When monoclinic AgAlSeTe in Cc, monoclinic is calculated with PET-OMat-S (machine-learned potential), the bulk modulus is 46 GPa.
We ran PET-MAD-S 1.6 (machine-learned potential) on orthorhombic WMoC in Pnc2, orthorhombic and found that its bulk modulus is 294 GPa.
When orthorhombic Ti2PtNiSi2 in Pmn21, orthorhombic is calculated with PET-OMat-S (machine-learned potential), the bulk modulus is 176 GPa.
When Ga4Al2P5As in Cm is calculated with GFN1-xTB (tight binding), the bulk modulus is 66 GPa.
When orthorhombic AgBiO2 in Pmc21, orthorhombic is calculated with DFT (PBE), the bulk modulus is 45 GPa.
We ran PET-MAD-S 1.6 (machine-learned potential) on trigonal TaNbN in P31m, trigonal and found that its bulk modulus is 229 GPa.
When GaAlAsSb in Cm is calculated with PET-OMat-S (machine-learned potential), the bulk modulus is 54 GPa.
When tetragonal PdPtS2 in I4122, tetragonal is calculated with PET-OMat-S (machine-learned potential), the bulk modulus is 102 GPa.
When monoclinic Si5GeC4 in Cm, monoclinic is calculated with PET-OMAD-S (machine-learned potential), the bulk modulus is 134 GPa.
When tetragonal Ru2HgSi in P4/mmm, tetragonal is calculated with PET-OMat-S (machine-learned potential), the bulk modulus is 170 GPa.
We ran PET-OMat-S (machine-learned potential) on monoclinic GaAl5PSb3As2 in Pm, monoclinic and found that its bulk modulus is 57 GPa.
When orthorhombic TiCoPtAl in Pmmm, orthorhombic is calculated with DFT (PBE), the bulk modulus is 164 GPa.
When orthorhombic Fe2Pd3Pt3 in Fmm2, orthorhombic is calculated with EAM (force field), the bulk modulus is 244 GPa.
We ran PET-OMat-S (machine-learned potential) on HfZrV4H8 in I-4 and found that its bulk modulus is 160 GPa.
When orthorhombic MoWO6 in Amm2, orthorhombic is calculated with r2SCAN meta-GGA, the bulk modulus is 130 GPa.
When tetragonal AgAu in P4/mmm, tetragonal is calculated with DFT (PBE), the bulk modulus is 116 GPa.
When fcc titanium is calculated with DFT (PBEsol), the bulk modulus is 114 GPa. In experiments on Ti (α (hcp), P63/mmc), the bulk modulus is 108.4 GPa (293 K).
When Pt2CuAl6 in I4/mmm is calculated with SevenNet-0 (machine-learned potential), the bulk modulus is 111 GPa.
When VBGe2 in P3m1 is calculated with PET-MAD-S 1.6 (machine-learned potential), the bulk modulus is 79 GPa.
When tetragonal SnPbS2 in P4/mmm, tetragonal is calculated with DFT-LDA, the bulk modulus is 66 GPa.
When tetragonal SnSi2Ge3 in I-4m2, tetragonal is calculated with PET-OMAD-S (machine-learned potential), the bulk modulus is 64 GPa.
We ran PET-OMAD-S (machine-learned potential) on SnCSi4 in P1 and found that its bulk modulus is 99 GPa.
We ran Stillinger-Weber (force field) on rhombohedral Cd8Se4TeS3 in R3m, rhombohedral and found that its bulk modulus is 55 GPa.
We ran SevenNet-l3i5 (machine-learned potential) on monoclinic Ge2SeTe in Cm, monoclinic and found that its bulk modulus is 30 GPa. Experimentally, Ge2SeTe (alloy, R3m) has a bulk modulus of 43 GPa (synchrotron powder XRD in a diamond anvil cell).
We ran SevenNet-l3i5+D3(BJ) (machine-learned potential) on monoclinic BiSbTe3 in P2/m, monoclinic and found that its bulk modulus is 38 GPa.
When trigonal TaNbC in P3m1, trigonal is calculated with MACE-MPA-0 (machine-learned potential), the bulk modulus is 259 GPa.
When CdZn5S5O in P3m1 is calculated with SevenNet-0 (machine-learned potential), the bulk modulus is 67 GPa.
We ran PET-MAD-S 1.6 (machine-learned potential) on monoclinic Sr3CdGe4Si in Cm, monoclinic and found that its bulk modulus is 47 GPa.
We ran SevenNet-0 (machine-learned potential) on orthorhombic In4GaPAs4 in Imm2, orthorhombic and found that its bulk modulus is 47 GPa.
When IrPdSi2 in Pmn21 is calculated with SevenNet-0 (machine-learned potential) (remark: doubtful: it relaxed to a cell whose proportions differ from the given one's by over 8%), the bulk modulus is 143 GPa.
When Ti4Ni3PtSi4 in P-43m is calculated with DFT (PBE), the bulk modulus is 158 GPa.
We ran DFT (PBE) on orthorhombic HfTiNi2Sn2 in Pmn21, orthorhombic and found that its bulk modulus is 125 GPa.